DFT results

Al6P3AsSb2 in P3m1, on the lattice of Ga6P3AsSb2 by r2SCAN → Voigt–Reuss–Hill shear modulus 42.69 GPa, Young's modulus (Voigt–Reuss–Hill average) 107.9 GPa, c11 139.7 GPa, c12 46.31 GPa, c13 39.78 GPa
CsCl-type uranium monoantimonide by PBEsol → lattice constant a 3.666 Å, ρ_calc 12.13 g cm⁻³, average nearest-neighbour interatomic distance 3.175 Å [observed: USb (NaCl type, Fm-3m): density = 9.98 g/cm³]
lead metastannate in I4/mcm, no. 140, -1.5% biaxial strain parallel to (001) by HSE06 → atomic volume 13.2 Å³ per atom [observed: unstrained PbSnO3 (Fd-3m): volume = 15.39 Å³/atom (diffraction)]
Au3Ba2YO6 in P4/mmm, no. 123 by r2SCAN → heat of formation -1.74 eV atom⁻¹
Cd2Li2TlRbTe4 in C222, no. 21 by TASK → computed smallest direct gap 2.776 eV
tantalum(III) nitride in P6_3/mmc, no. 194, P = 1.5 GPa by r2SCAN → DOS within ~0.2 eV of E_F 0.246 states/eV per atom, avg. Fermi velocity v_F 4.952 10⁵ m/s
moganite (silicon(IV) oxide), uniaxially strained by -1.5% along [100] by HSE06 → computed smallest direct gap 8.014 eV [observed: unstrained SiO2 (P42/mnm): optical gap = 8.75 eV (single crystal, 290 K, optical absorption threshold)]
2H-molybdenum(IV) telluride, -0.75% biaxial strain parallel to (11-20) by HISS → computed bandgap energy 1.18 eV [observed: unstrained MoTe2 (P63/mmc): band gap = 1.0 eV (single crystal, resistivity versus temperature)]
W2MoVTe8 in P3m1, -0.75% biaxial strain in the (0001) plane by r2SCAN+rVV10 (remark: doubtful: the gap is so narrow that the bands may be crossed or inverted) → computed bandgap energy 0.12 eV
Ga2Ir2La in I4/mmm, no. 139 by r2SCAN → c33 183.1 GPa, c44 57.49 GPa, isotropic Poisson ratio (VRH) 0.298, longitudinal wave velocity of the polycrystalline aggregate 4.205 km s⁻¹, shear sound speed (polycrystalline) 2.257 km s⁻¹, θ_D^el 282.0 K
Ga6AlBN4As4 in P1, +3% biaxial strain in the (001) plane, other dimensions held by r2SCAN → average nearest-neighbour interatomic distance 2.007 Å, shortest bond length from Al to its first coordination sphere 1.875 Å, longest center-to-vertex distance in the Al coordination polyhedron 1.875 Å
Fe9Y2La in R-3m, no. 166 by r2SCAN → net magnetization 1.55 μB/atom
Cu3Au-type SnPt3, under +1.8% shear between [110] and [001] by PET-MAD-S 1.6 (machine-learned potential) → E_strain 1.092 meV/atom, τ 1.204 GPa
Ga2NiCo4Ir in R-3m, no. 166 by SevenNet-l3i5 (machine-learned potential) (remark: without LO-TO splitting) → highest phonon wavenumber at q = 0 (without LO–TO splitting) 250 1/cm
In6N4PAs in P3m1, no. 156, P = 4 GPa by vdW-DF-C09 → atomic volume 18.5 Å³ per atom
Al4ZnAs4Se in R3m, no. 160 by PBEsol → c13 37.79 GPa, c33 135.2 GPa, c44 32.80 GPa, isotropic Poisson ratio (VRH) 0.275, longitudinal wave velocity of the polycrystalline aggregate 5.457 km s⁻¹, shear sound speed (polycrystalline) 3.041 km s⁻¹
WTi2Ge2 in P4/mbm, no. 127 by PET-OMat-S (machine-learned potential) → lowest q = 0 optical phonon frequency ν_opt (minus sign if imaginary) 86.48 1/cm
Cu3Mg2SbO6 in R-3c, no. 167, -2.4% biaxial strain parallel to (10-10) by PBEsol → E_strain 15.80 meV/atom, mean in-plane stress (negative in compression) -8.473 GPa
Sn6Si3C in R3m, no. 160 by r2SCAN → ρ_calc 5.072 g cm⁻³, average nearest-neighbour interatomic distance 2.510 Å, lattice constant a 4.198 Å, lattice constant c 52.04 Å, mean first-shell distance ⟨R⟩ for the Sn site 2.598 Å
Ni4BSi in P4/mmm, no. 123 by PBEsol → atomic volume 10.6 Å³ per atom
W5Nb2Ta in Fmmm, no. 69 by PET-MAD-S 1.6 (machine-learned potential) → atomic volume 16.7 Å³ per atom
Al3N2Sb in Immm by MVS → DOS within ~0.2 eV of E_F 0.187 states/eV per atom
Ir7Ti in Fm-3m, no. 225 by PBEsol → heat of formation -0.37 eV atom⁻¹
Ga3InAsSb3 in P3m1, no. 156, in the InGa3PSb3 lattice by r2SCAN-L → DOS within ~0.2 eV of E_F 0.053 states/eV per atom
FeYC2 in P4/nmm, no. 129 by rVV10 → c13 99.73 GPa, c33 283.4 GPa, c44 70.91 GPa, max. atomic spin moment m_s 1.107 μB, magnetocrystalline anisotropy energy E_MCA (positive favors an easy axis) 0.025 meV/atom, K_u 0.347 MJ/m³
GaCoFeRu in F-43m, no. 216 by HSE03 → net magnetization 1.19 μB/atom
Co2CrTe4 in C2/m, no. 12 by HSE06 → max. atomic spin moment m_s 3.352 μB
chalcopyrite cadmium germanium diphosphide in I-42d, no. 122, under biaxial strain of +4.5% in the (001) plane, other dimensions fixed by HSE06 → average nearest-neighbour interatomic distance 2.461 Å, shortest bond length from Cd to its first coordination sphere 2.666 Å, longest center-to-vertex distance in the Cd coordination polyhedron 2.666 Å
CdBaGeS4 in P2_1/m, no. 11 by r2SCAN → median energy of optical transitions 6.325 eV
manganese aluminium boride MAB phase in Cmmm, no. 65, +1.2% biaxial strain parallel to (001) by HSE06 → computed bandgap energy 0.00 eV [observed: unstrained Mn2AlB2 (Cmmm): band gap = 0 eV (metallic, no gap)]
Al2PdRhFe2Ti2 in P-4m2, no. 115 by PBEsol+DMFT → maximum long-time d-shell magnetic moment in the paramagnetic phase 0.423 μB, maximum equal-time d-shell moment 1.723 μB, m*/m_band 1.515
ZnCu4Zr in F-43m, no. 216 by r2SCAN-L → DOS within ~0.2 eV of E_F 0.284 states/eV per atom